DFT results

formula; symmetry; theory; volume [Å³/atom]; experimental value
ScPtIn; Pnma; PBE; 20.1; -
orthorhombic LuGa₂ intermetallic; Imma; r2SCAN; 18.9; -
Sr2FeSbO6; C2/m; HSE06; 12.4; -
potassium dawsonite (KAl(CO₃)(OH)₂); -; HSE06; 10.8; -
C16 Zr₂Ni; -; PBE; 18.5; volume = 18.32 Å³/atom (diffraction)
B32 lithium aluminide; -; r2SCAN; 15.9; -
tetragonal barium nickel carbide (BaNiC₂); P4/mmm; r2SCAN+rVV10; 20.9; -
monoclinic sodium yttrium copper sulfide (NaY₂CuS₄); C2/m; r2SCAN; 22.2; -
triclinic potassium vanadium tungsten chloride (KVWCl₆); P1; HSE06; 29.9; -
hexagonal As2 Ge1 Li3 Mn3; P-62m; r2SCAN; 15.9; -
tetragonal lanthanum gold oxide (LaAuO); P4/nmm; r2SCAN+rVV10; 20.3; -
monoclinic Bi4 I1 Ir1 Te1; C2/m; r2SCAN+D4; 34.3; -